Simulation summary

a (10-10)-oriented hexagonal ScZr2Zn6 surface [P6/mmm] (film 6.4 angstroms in thickness) was studied in LDA (remark: doubtful: it includes the strain energy of another functional's geometry), where its γ_surf equals 1.94 J m-2.

Within MACE-MPA-0 (machine-learned potential), In4Sn4BiSb3 [P3m1] is found to have a V/N of 30.4 Å3/atom.

Within r2SCAN+SOC, Cu substituting for Ta in alpha-Ta2C [P-3m1] (1 in 18) is found to have an electronic density of states near the Fermi level (within about 0.4 eV) of 0.262 states/eV per atom.

Within r²SCAN, rhombohedral Cu2NiAu3Ag3In6 [R3] is found to have a V/N of 19.4 Å3/atom.

a (0 0 1)-oriented orthorhombic HfRhSi surface [Pnma] (film 11.1 angstroms in thickness) was studied in LDA, where its WF equals 3.68 eV.

A substitutional Ta impurity at the Ge site in monoclinic Gd2GeO5 [P21/c] (sublattice concentration 1/4) was studied in PBEsol (remark: doubtful), where its total spin moment ms of the cell equals 55.11 μB and its largest single-site spin moment (m_max) equals 6.814 μB.

A substitutional Sn impurity at the Zn site in monoclinic Mg6ZnAl [C2/m] (sublattice concentration 1/4) was studied in r²SCAN, where its electronic density of states near the Fermi level (within about 0.4 eV) equals 0.356 states/eV per atom.

cubic V6GaNi [Pm-3] was studied in r²SCAN, where its electronic density of states near the Fermi level (within about 0.4 eV) equals 1.112 states/eV per atom, its spin polarization near EF equals 17.25 % and its largest single-site spin moment (m_max) equals 0.380 μB.

orthorhombic TlFeBr4 [Pnna] was studied in LDA (remark: not the ground state), where its largest single-site spin moment (m_max) equals 3.557 μB.

Within r²SCAN, the (110) surface of Zr5C2N3 [I4/mmm] (6.9 Å film) is found to have a WF of 2.65 eV.

A neutral Te antisite on the Pb site (site 7 of 7) in orthorhombic Pb7S5SeTe [Imm2] (28-atom host supercell, chemical potentials taken from the elemental phases) was studied in SCAN+rVV10 (remark: doubtful: it includes the strain energy of another functional's geometry), where its ΔEf equals 2.07 eV.

A neutral Mg vacancy (12-fold site) in hexagonal SrMg6Au4 [P-6m2] (33-atom host supercell, chemical potentials taken from the elemental phases) was studied in r2SCAN+SOC (remark: doubtful: it includes the strain energy of another functional's geometry), where its ΔEf equals 1.34 eV.

Within r²SCAN, a (0 1 0)-oriented monoclinic Mn2TiS4 surface [Cm] (film 4.8 angstroms in thickness) (remark: doubtful) is found to have an electron affinity of 5.27 eV.

Within SOGGA, a substitutional Cd impurity at the In site in orthorhombic InAu2Bi [Pmmn] (sublattice concentration 1/8) is found to have an energy of substitution of 0.32 eV.

orthorhombic CdSiSbAs [I212121] was studied in PBEsol, where its bulk elastic modulus equals 58 GPa.

Within r²SCAN, a neutral Sc interstitial in hexagonal ScPt2Sn [P63/mmc] (32-site supercell) is found to have an electronic density of states near the Fermi level (within about 0.4 eV) of 0.302 states/eV per atom.

A substitutional Cl impurity at the Se site (site 3 of 3) in a sheet of ordered ZrS0.5Se1.5 (sublattice concentration 1/18) was studied in HSE06, where its calculated HOMO-LUMO energy gap ΔEHL equals 0.000 eV.

A substitutional S impurity at the P site in trigonal HgSbP [P3m1] (sublattice concentration 1/24) was studied in r²SCAN, where its electronic density of states near the Fermi level (within about 0.4 eV) equals 0.290 states/eV per atom.

A substitutional Zn impurity at the Pd site in monoclinic Y2PdGa [P21/m] (sublattice concentration 1/8) was studied in r2SCAN+SOC (remark: doubtful: it includes the strain energy of another functional's geometry), where its energy of substitution equals 1.08 eV.

Ti7AgC8 [P4/mmm] (far pair) was studied in SCAN+rVV10 (remark: doubtful: it includes the strain energy of another functional's geometry), where its defect–defect interaction energy (negative if attractive) equals -0.304 eV.

A two-dimensional crystal of monoclinic ordered Sb2S0.5Te2.5 [C2/m] (2 monolayers) was studied in N12-SX, where its electron affinity equals 3.99 eV.

tetragonal Zn2GeTe4 [I-42m] was studied in PET-OMAD-S (machine-learned potential), where its Hill-averaged shear modulus GH equals 18.24 GPa, its polycrystalline Young's modulus (Hill) equals 45.49 GPa, its second-order elastic constant C11 equals 44.42 GPa, its second-order elastic constant C12 equals 15.88 GPa, its second-order elastic constant C13 equals 25.74 GPa and its second-order elastic constant C33 equals 50.87 GPa.

Within PBEsol, a (1 1 0)-oriented tetragonal VPd2Ag surface [P4/mmm] (film 5.9 angstroms in thickness) is found to have a γ_surf of 1.85 J m-2.

Within HSE06, rutile-like CoC4N6 is found to have a calculated largest energy gap near the Fermi level of 3.991 eV, a calculated HOMO-LUMO energy gap ΔEHL of 3.991 eV and a largest single-site spin moment (m_max) of 0.913 μB. When CoC4N6 (Pnnm) is measured, the ordered moment is 2.67 μB (for Co, neutron powder diffraction).

A substitutional As impurity at the Te site in rhombohedral ordered Mg0.5Cd0.5S0.75Te0.25 [R3m] (sublattice concentration 1/4) was studied in PBEsol (remark: doubtful: the moment doesn't fit the electron count, so bands are partly filled on this k-mesh), where its total spin moment ms of the cell equals 0.556 μB and its largest single-site spin moment (m_max) equals 0.192 μB.

Within r²SCAN, hexagonal Mg3La3AuIn2 [P-62m] is found to have a formation energy of -0.59 eV/atom.

Within PBEsol, hexagonal ordered Sn0.5Si0.5O2 [P63mc] is found to have a formation energy of -2.04 eV/atom.

La2Pd2Ge [P4/mbm] was studied in vdW-DF3-opt1, where its electronic density of states near the Fermi level (within about 0.2 eV) equals 0.633 states/eV per atom.

A substitutional Al impurity at the Ta site in baddeleyite-type TaNO (sublattice concentration 1/8) was studied in GW (G0W0@r2SCAN), where its calculated largest energy gap near the Fermi level equals 2.437 eV and its calculated HOMO-LUMO energy gap ΔEHL equals 2.437 eV. As measured, undoped TaNO (P21/c) has a band gap of 2.4 eV.

Within PBEsol+DMFT, a (1 0 0)-oriented tetragonal CoAlGe surface [P4/nmm] (film 9.7 angstroms in thickness) is found to have a largest paramagnetic-state d-shell local moment at long times of 0.195 μB, a largest instantaneous d-shell magnetic moment of 1.362 μB and a mass enhancement m*/m of 1.315.

a (0001)-oriented rhombohedral Bi2S3 surface [R-3c] (film 9.3 angstroms in thickness) was studied in HSE06, where its calculated Eg equals 1.77 eV. As measured, bulk Bi2S3 (Pnma) has a band gap of 1.29 eV (powder, diffuse reflectance).

tetragonal WFeIr2 [P4/mmm] was studied in OFR2, where its electronic density of states near the Fermi level (within about 0.4 eV) equals 0.640 states/eV per atom.